{"compound": "AlB2-type yttrium diboride", "system": "hafnium atom occupying an yttrium lattice site, 1 in 8", "method": "r²SCAN", "DOS near EF (about ±0.4 eV) [states/eV per atom]": 0.270}
{"compound": "rhombohedral sodium niobium oxide(11-20) surface", "space_group": "R3c, rhombohedral", "system": "8.2 Å film", "method": "GGA-PBE", "remark": "doubtful: it includes the strain energy of another functional's geometry", "E_surf [J/m^2]": 0.9}
{"compound": "Zn4S3Se", "space_group": "P3m1", "method": "PET-OMAD-S (machine-learned potential)", "V/N [Å³/atom]": 20}
{"compound": "InAlN2", "space_group": "Pmc21", "system": "(010) surface, 5.8 Å film", "method": "PBE0@PBE", "conduction band minimum below the vacuum level [eV]": 3.5}
{"compound": "CeAuSb2(100) surface", "space_group": "P4/nmm, tetragonal", "system": "4.4 Å film", "method": "GGA-PBEsol", "⟨dNN⟩ [angstrom]": 2.828, "slab thickness between the outermost nuclei [angstrom]": 2.863, "minimum nearest-neighbour distance [angstrom]": 2.698}
{"compound": "SnSTe", "space_group": "P3m1, trigonal", "system": "isolated sheet, 3 layers", "method": "vdW-DF-cx", "cleaving energy [J/m^2]": 0.4}
{"compound": "ordered YSc0.5Al0.5N2", "space_group": "R-3m, rhombohedral", "method": "GGA-PBE", "remark": "without LO-TO splitting", "highest phonon wavenumber at q = 0 (without LO–TO splitting) [1/cm]": 627}
{"compound": "TaSnS4", "space_group": "P2/m", "system": "sheet, 3 layers", "method": "PBE+D3(BJ)", "DOS near EF (about ±0.2 eV) [states/eV per atom]": 0.404}
{"compound": "ordered Ga1.5Al0.5O3", "space_group": "Cm, monoclinic", "method": "GGA-PBEsol", "a-axis lattice constant [angstrom]": 12.18, "b-axis lattice constant [angstrom]": 3.020, "unit-cell parameter c [angstrom]": 5.760, "D_calc [g/cm³]": 5.356, "⟨dNN⟩ [angstrom]": 1.834, "avg. distance from Al to its 4 NNs [angstrom]": 1.789}
{"compound": "Zr2NC", "space_group": "R-3m", "system": "(11-20) surface, 4.9 Å film", "method": "GGA-PBEsol", "⟨dNN⟩ [angstrom]": 2.236, "slab thickness between the outermost nuclei [angstrom]": 3.292, "minimum nearest-neighbour distance [angstrom]": 2.216}
{"compound": "cubic strontium titanium oxide", "space_group": "Pm-3m, cubic", "method": "HSEsol", "calculated width of the largest electronic gap close to EF [eV]": 3.264, "calculated E_gap (HOMO-LUMO) [eV]": 3.264, "experimental value": "band gap = 3.2 eV (powder, photoelectrochemical photocurrent spectrum)"}
{"compound": "zinc-blende ZnS", "space_group": "F-43m, cubic", "system": "neutral sulfur monovacancy, 32-atom cell, S-rich", "method": "r²SCAN", "remark": "doubtful: it includes the strain energy of another functional's geometry", "formation energy E_f [eV]": 4.1}
{"compound": "osmium", "space_group": "P63/mmc, hexagonal", "method": "rev-vdW-DF2", "calculated E_gap [eV]": 0.0, "experimental value": "band gap = 0 eV (a metal, no gap)"}
{"compound": "Ga3Al2AsSb4", "space_group": "Imm2", "method": "PET-OMat-S (machine-learned potential)", "bulk elastic modulus [GPa]": 48}
{"compound": "In2HfSiO7", "space_group": "Cm, monoclinic", "method": "GGA-PBE", "formation energy [eV/atom]": -2.4}
{"compound": "CoAl2", "space_group": "P-3m1", "method": "r²SCAN", "calculated E_gap [eV]": 0.0}